Sc2HfGa5 (space group I4mm) / DFT-LDA / average DOS within approximately ±0.2 eV of the Fermi level: 0.490 states/eV per atom
MgLaPd2Ge (space group I-4m2) / HSE / theoretical band gap: 0.00 eV
BaLaZn2Sn2 (space group P-3m1) / PET-OMat-S (machine-learned potential) / elastic stiffness constant C44: 26.51 GPa / Poisson's ratio (Voigt–Reuss–Hill average): 0.232 / longitudinal sound velocity v_l (polycrystalline): 3.593 km s⁻¹ / transverse sound velocity v_t of the polycrystalline aggregate: 2.122 km s⁻¹ / Debye temperature from elastic wave velocities: 226.6 K
Sr3BeN2O (space group P4/mmm) / GGA-PBEsol / bulk modulus B: 82 GPa
La2MgCd (space group P4/mmm) / r²SCAN / enthalpy of formation: -0.25 eV/atom
MoSi2-type Ti2Pd, (100)-plane biaxial strain: -4.5% / HSE / theoretical band gap: 0.00 eV
TiCrIr6 (space group P4/mmm) / DFT-LDA / average DOS within approximately ±0.4 eV of the Fermi level: 0.784 states/eV per atom / spin polarization P close to the Fermi level: 14.51 % / max. atomic spin moment m_s: 0.537 μ_B
CaY4Se7 (space group Cm) / r²SCAN / average electron effective mass: 0.58 mₑ
Hf4CN3 (space group Amm2) / HSE / volume per atom: 12.2 Å^3/atom
In3Al2GaSb6 (space group P31m), (0001)-plane biaxial strain: -0.75% / GGA-PBEsol / strain energy: 1.152 meV/atom / mean in-plane stress (negative in compression): -0.786 GPa
AgLiIn2Se4 (space group I-4) / DFT-LDA / hole effective mass (harmonic mean over directions): 0.321 mₑ
rutile VO2 (space group P42/mnm), -0.75% biaxial strain in the (110) plane / SevenNet-0 (machine-learned potential) (remark: without LO-TO splitting) / ω_max(Γ): 596 cm-1 [measured: unstrained VO2 (low-temperature phase, P21/c): highest zone-centre phonon = 710 cm⁻¹ (infrared-active, E perpendicular to a_m, infrared spectroscopy)]
AgTlTe (space group P4/nmm) / GGA-PBEsol / enthalpy of formation: -0.16 eV/atom [measured: AgTlTe (Pnma): formation enthalpy = -63.59 kJ/mol, or -0.2197 eV/atom (298 K, EMF)]
Sc2InAlN4 (space group P2/m) / GGA-PBEsol / average electron effective mass: 0.49 mₑ
LuHAt2 (space group P63/mmc), at a pressure of 2 GPa / PET-MAD-S 1.6+D3(BJ) (machine-learned potential) (remark: without LO-TO splitting) / ω_max(Γ): 943 cm-1
Mg2GaSi (space group C2) / GGA-PBEsol / average DOS within approximately ±0.4 eV of the Fermi level: 0.232 states/eV per atom